Calculated properties

[AMSET without the carriers' screening of phonons (r2SCAN's bands fitted to HSE06's, with spin-orbit coupling)] copper gold gallium telluride CuAuGa2Te4 (Pc), temperature: 600, bands: hse06, carriers: holes, doping: 19: AMSET hole drift mobility at T = 600 K = 68 cm² V⁻¹ s⁻¹, μh (AMSET, 600 K, second-best axis) = 66 cm² V⁻¹ s⁻¹, polar optical phonon (POP) fraction of intrinsic hole scattering at 600 K = 93 %, Fröhlich scattering rate for holes in the pristine material at 600 K = 44.3 per ps, μh (p = 10¹⁹ cm⁻³, 600 K, AMSET) = 54 cm² V⁻¹ s⁻¹, electrical conductivity σ computed with AMSET for 10¹⁹ cm⁻³ hole doping at 600 K = 86 S/cm
[r²SCAN] δ′-Ti2N (I41/amd): E_form = -1.44 eV per atom; vs lab value: Ti2N (P42/mnm): formation enthalpy -397.4 kJ/mol, or -1.373 eV/atom (handbook value quoted as experimental)
[r2SCAN+rVV10] Pt2SiS6 (Pnnm): E_form = -0.29 eV per atom
[Boltzmann equation in r2SCAN] Ge9O3N10 (P21/m), temperature: 300: Tr(κL)/3 at 300 K from DFT (r2SCAN) and the Boltzmann transport equation = 21.92 W/m-K, smallest principal value of the lattice thermal conductivity tensor at 300 K calculated with the r²SCAN functional = 8.41 W/m-K, lattice thermal conductivity anisotropy κ_max/κ_min at 300 K (r2SCAN) = 5.7, mean phonon Γ/ω (r2SCAN, 300 K) = 0.4 %, wave-like tunneling fraction of the lattice thermal conductivity at 300 K from the Boltzmann transport equation with r2SCAN = 1.68 %
[SCAN] LiV2O4 (Fd-3m): magnetic moment per atom = 0.43 μ_B/atom
[r2SCAN+rVV10] 2H-WSe2: κL along a at 300 K (BTE, r2SCAN) = 57.50 W/m-K, b-axis lattice thermal conductivity at 300 K from the Boltzmann transport equation with r2SCAN = 57.50 W/m-K, r2SCAN BTE lattice thermal conductivity along c at 300 K = 2.72 W/m-K, phonon MFP at 50% of cumulative κL at 300 K from the Boltzmann transport equation with r2SCAN = 151.0 nm, direction-averaged phonon thermal conductivity of the isotopically pure crystal at 300 K from the Boltzmann transport equation with r2SCAN = 42.24 W/m-K, four-phonon contribution to the total scattering rate of heat-carrying phonons at 300 K (BTE, r2SCAN) = 2.2 %; vs lab value: thermal conductivity 40 W/(m K) (in the basal plane, 295 K, time-domain thermoreflectance), thermal conductivity 2.45 W/(m K) (along c, 295 K, time-domain thermoreflectance)
[r2SCAN+rVV10] Ba4Ga2Bi3P3 (Ama2): E_form = -0.86 eV per atom
[r2SCAN+rVV10] alpha-NaSbS2: averaged effective mass of the heavier carrier type (electron or hole) = 0.38 mₑ
[r²SCAN] LiMgAlO3 (Imm2), (010) surface: ionization energy = 5.28 eV
[r2SCAN+rVV10, for the best-conducting or the mean polarisation] lithium copper zinc germanide Li8Cu3ZnGe4 (P-43m): energy ħω_pl of the lowest plasma resonance (highest-conductivity or mean polarisation) = 2.13 eV
[HSE06+D3] wurtzite HgSe, spin-unpolarized: computed band gap = 0.00 eV; vs lab value: HgSe (F-43m): band gap 0.0 eV (zero-gap material)
[r²SCAN] Lu-Pt-Sn compound LuPtSn (F-43m): plasma frequency anisotropy ωp,mid/ωp,max along the principal axes = 1, solar absorption efficiency of a flat surface = 54 %, visible light transmittance of a film 10 nm thick = 45 %, localized surface plasmon resonance quality factor −ε1/ε2 at 633 nm = 0.00, optical reflectance for 633 nm light = 22 %, reflectance difference between polarizations at 633 nm = 0 points